DFT results

compound; symmetry; system; functional; remark; result; experimental value
Ca4AgCuN2; Amm2; (110) surface, 4.3 Å film; DFT-PBEsol; -; electron work function 3.41 eV; -
VW3; Fm-3m, no. 225; (110) face, slab thickness = 4.4 Å; MACE-MPA-0 (machine-learned potential); -; surface energy per unit area 3.09 J/m2; -
TiNiAl2; P3m1, no. 156; -; DFT-PBEsol; -; compression modulus 120 GPa; -
Y5Ru4Ni; P4/mmm, no. 123; -; DFT-PBEsol; -; lowest zone-centre optic mode frequency (negative when imaginary) 41.88 cm^-1; -
GaAsS3Se; P1, no. 1; neutral missing arsenic atom, 36-atom supercell, referenced to the pure elements; WC; doubtful: it includes the strain energy of another functional's geometry; energy of formation 1.53 eV; -
ZrNbRu2; Fm-3m, no. 225; (110) face, slab thickness = 6.7 Å; vdW-DF-C09; -; electron work function 4.12 eV; -
MgTi3O6; R-3, no. 148; (11-20) face, slab thickness = 7.7 Å; DFT (LDA); -; electron affinity (EA) 4.19 eV; -
B1 cadmium oxide; -; -; TM; -; mean atomic volume 13.2 Å^3/atom; volume 12.94 Å³/atom (diffraction)